Task: estimate the SCAN result for YCu (Pm-3m, cubic).
Answer: average volume per atom 21 Å³/atom

Q: What does HSE06+D3 give for Bi6Cu3S10I (Pnma)?
A: The E_f is -0.4 eV per atom.

Q: What does r2SCAN+D3 give for Mn3O4 (I41/amd) (remark: D3 may have made this false)?
A: The average volume per atom is 11 Å³/atom.
When it is measured, the volume is 11.16 Å³/atom (diffraction).

Task: estimate the RPBE result for Cs3Cu2I5 (Pnma) (remark: it relaxed far from the starting structure).
Answer: calculated electronic band gap 2.3 eV
In the lab, it shows a band gap of 3.8 eV (single crystal).

Task: estimate the vdW-DF3-opt2 result for Lu5Si3 (P63/mcm, hexagonal).
Answer: a-axis length 8.163 angstrom and lattice parameter c 6.086 angstrom
Experimentally, it has a = 8.241 Å (Mn5Si3 type).

Q: What does DFT-LDA give for full-Heusler Ru2MnGe (remark: in its own antiferromagnetic order)?
A: The magnetic moment per atom is 0.0 μB/atom.

Task: estimate the rev-vdW-DF2 result for Nd3Ni13B2 (P6/mmm, hexagonal).
Answer: average volume per atom 13 Å³/atom
In the lab, it shows a volume of 13.14 Å³/atom (diffraction).

Q: What does DFT (r2SCAN) give for Ti3SiC2 (P63/mmc, hexagonal)?
A: The sound velocity, longitudinal is 9.30 km s⁻¹ and the transverse elastic wave velocity is 5.72 km s⁻¹.
Experiment gives it a longitudinal speed of sound of 9100 m/s (312 MAX phase) and a transverse speed of sound of 5570 m/s, or 5.57 km/s (312 MAX phase).

Q: What does DFT (r2SCAN) give for NbFeSb (F-43m)?
A: The calculated electronic band gap is 0.7 eV.
As measured, it has a band gap of 0.41 eV (room-temperature FTIR reflectance).

Q: What does HSE06+D3 give for cubic Laves phase GdIr2?
A: The E_f is -0.9 eV per atom.
Experimentally, it has a formation enthalpy of -210 kJ/mol (powder, direct synthesis calorimetry).

Task: estimate the DFT (PBE) result for cubic GaAs (remark: without LO-TO splitting).
Answer: highest optical phonon frequency at Γ 252 cm-1
Measurements on GaAs (F-43m) find a highest zone-centre phonon of 267.5 cm⁻¹ (zone-centre TO phonon).

Task: estimate the r2SCANh result for K2S (Fm-3m, cubic).
Answer: a-axis length 7.406 angstrom
In the lab, it shows a = 7.39 Å (fluorite, X-ray diffraction).